According to HSE06, a Sr$_{\mathrm{La}}$ center in BiYLa [No. 139] (1 out of 10) has an average DOS within approximately ±0.4 eV of the Fermi level of 0.753 states/eV per atom.

According to PBEsol, Sc5Fe [P-1] has a B$_{0}$ of 65 GPa.

According to LDA, a (001)-oriented Ga$_{4}$Fe$_{4}$Y$_{3}$ surface [No. 217] (10.9 Å thick layer) has a magnetic moment per atom of 0.11 μ_B/atom.

At the SevenNet-l3i5 (machine-learned potential) level, a neutral Va$_{\mathrm{Se}}$ center in Al$_{2}$MgSe$_{4}$ [No. 82] (56 atoms per supercell, pure elements as reference) shows a formation energy of 3.61 eV.

At the PET-OMat-S (machine-learned potential) level, a Sn$_{\mathrm{Sb}}$ center (site 2 of 2) in Sc$_{4}$AsSb$_{3}$ [No. 65] (1 out of 12) shows a ΔE$_{sub}$ of 1.11 eV.

According to r2SCAN, vanadium incorporated on the niobium sublattice in RuMoNbC [No. 187] (1 out of 8) has an average DOS within approximately ±0.4 eV of the Fermi level of 0.598 states/eV per atom.

At the r2SCAN level, a (001)-oriented CuRu$_{6}$Ta$_{5}$ surface [No. 71] (13.1 Å thick layer) shows a mean nearest-neighbour distance of 2.615 angstrom, a slab thickness d between the centres of the outermost atoms of 11.29 angstrom and a minimum nearest-neighbour distance of 2.512 angstrom.

At the PET-OMAD-S (machine-learned potential) level, a (100)-oriented Pt$_{2}$HfMgSr surface [No. 119] (6.5 Å thick layer) shows a γ$_{surf}$ of 1.17 J/m².

At the r2SCAN level, a (100) slab of NiCo$_{2}$Ta (thickness ~9 Å, Ru replacing the outermost Co atoms) shows a magnetic moment per atom of 0.48 μ_B/atom.

At the SevenNet-0 (machine-learned potential) level, a S$_{\mathrm{Se}}$ center (next to 2 Cd and 2 Mg) in Cd$_{2}$MgSeTe$_{2}$ [No. 1] (1 out of 6) shows a ΔE$_{sub}$ of -0.09 eV.

At the r2SCAN+SOC level, a (110)-oriented Ag$_{4}$Pd$_{5}$Mg surface [No. 123] (8.9 Å thick layer) shows an average DOS within approximately ±0.2 eV of the Fermi level of 0.308 states/eV per atom.

At the GAM level, Ag$_{4}$Pd$_{5}$Pt [No. 123] shows an average DOS within approximately ±0.4 eV of the Fermi level of 0.792 states/eV per atom.

At the r2SCAN level, the (001) surface of Rh8Ni [I4/mmm] (3.8 Å film) shows an average DOS within approximately ±0.2 eV of the Fermi level of 2.183 states/eV per atom.

At the SevenNet-0 (machine-learned potential) level, Al$_{5}$CoRh$_{4}$ [No. 123] shows a G$_{Hill}$ of 47.05 GPa, a Hill Young's modulus E$_{H}$ of 130.3 GPa, a second-order elastic constant C$_{11}$ of 234.4 GPa, a second-order elastic constant C$_{12}$ of 165.8 GPa, a second-order elastic constant C$_{13}$ of 166.9 GPa and a second-order elastic constant C$_{33}$ of 222.4 GPa.

At the r2SCAN+D3(BJ) level, N substituting for S (next to 3 Hf) in HfSn2S2Se4 [P3m1] (1 in 8) (remark: doubtful) shows a ΔE$_{sub}$ of 1.85 eV.

At the HSEsol level, a (110)-oriented Bi$_{4}$Y$_{3}$Ca surface [No. 13] (11.2 Å thick layer) shows a computed energy band gap of 0.00 eV.

At the LDA level, a (100)-oriented Ag$_{2}$TeS surface [No. 36] (11.1 Å thick layer) shows an IP of 5.03 eV.

According to rev-vdW-DF2, an In$_{\mathrm{Mg}}$ center in Pd$_{6}$TaMg [No. 123] (1 out of 4) has an average DOS within approximately ±0.4 eV of the Fermi level of 0.457 states/eV per atom.

At the r2SCAN level, a (11$\bar{2}$0)-oriented Al$_{3}$GaAs$_{2}$Sb$_{2}$ surface [No. 156] (10.4 Å thick layer) shows a conduction band minimum below the vacuum level of 3.87 eV.

According to r2SCAN+rVV10, a Mn$_{\mathrm{Ir}}$ center (site 1 of 2) in IrTa [No. 51] (1 out of 12) has a ΔE$_{sub}$ of 1.95 eV.

According to r2SCAN, Au$_{6}$Sr$_{2}$Ge$_{3}$ [No. 157] has a cell parameter a of 7.814 angstrom and a c of 4.552 angstrom.

At the SG4 level, a (11$\bar{2}$0)-oriented SnPb$_{2}$SSe$_{2}$ surface [No. 164] (8.5 Å thick layer) (remark: doubtful: it includes the strain energy of another functional's geometry) shows a γ$_{surf}$ of 0.33 J/m².

According to r2SCAN+D4, a neutral S vacancy (6-fold site) in Bi2Sb2S3 [R-3m] (28-atom cell) has a computed ε(lowest unoccupied) − ε(highest occupied) of 0.000 eV.

At the LC-ωPBE level, a neutral Sn$_{\mathrm{Ge}}$ center (next to 2 Ge, 1 Si and 1 Sn) in Si$_{5}$Ge$_{4}$Sn [No. 8] (30-site supercell) shows a computed width of the largest electronic gap close to E$_{F}$ of 4.705 eV and a computed ε(lowest unoccupied) − ε(highest occupied) of 4.705 eV.

At the r2SCAN level, a Sc$_{\mathrm{Hf}}$ center in AlCuRhHf [No. 216] (1 out of 8) shows a ΔE$_{sub}$ of -0.17 eV.

According to PBEsol+DMFT, Co$_{4}$Rh$_{3}$ [No. 166] has a largest lasting magnetic moment of any d shell in the paramagnetic regime of 0.916 μB, a largest unscreened (instantaneous) d-shell local moment of 1.702 μB and a quasiparticle mass renormalization of 2.158.

At the PBEsol level, a Br$_{\mathrm{I}}$ center (site 2 of 2) in a sheet of Bi$_{2}$STeI$_{2}$ (1 out of 12) shows a computed width of the largest electronic gap close to E$_{F}$ of 1.397 eV and a computed ε(lowest unoccupied) − ε(highest occupied) of 1.397 eV.

At the SCAN+rVV10 level, a P$_{\mathrm{Se}}$ center (site 2 of 4) in SnHf$_{2}$S$_{2}$Se$_{4}$ [No. 156] (1 out of 16) (remark: doubtful: the moment doesn't fit the electron count, so bands are partly filled on this k-mesh) shows a computed width of the largest electronic gap close to E$_{F}$ of 0.284 eV and a computed ε(lowest unoccupied) − ε(highest occupied) of 0.000 eV.

According to BEEF-vdW, a Ge$_{\mathrm{Al}}$ center in AlAg$_{7}$ [No. 225] (1 out of 4) has an average DOS within approximately ±0.4 eV of the Fermi level of 0.247 states/eV per atom.

At the r2SCAN level, a (100)-oriented Al$_{4}$Ni$_{3}$Ti surface [No. 139] (3.9 Å thick layer) shows an E$_{vac}$ − E$_{F}$ of 4.28 eV.

Experiment gives undoped GaSe (R3m) a band gap of 2.0 eV. According to HSE06+D3, an Ir$_{\mathrm{Ga}}$ center (site 2 of 2) in gamma-GaSe [No. 160] (1 out of 14) has a computed width of the largest electronic gap close to E$_{F}$ of 1.283 eV, a computed ε(lowest unoccupied) − ε(highest occupied) of 1.283 eV, a net spin magnetization integrated over the cell of 2 μB and a largest atomic spin magnetic moment of 1.111 μB.

At the HSE06 level, a neutral H interstitial in Co8Ni [I4/mmm] (27-atom cell) shows an average DOS within approximately ±0.4 eV of the Fermi level of 0.380 states/eV per atom, a spin polarization near the Fermi level of -59.42 %, a net spin magnetization integrated over the cell of 47.58 μB and a largest atomic spin magnetic moment of 2.014 μB.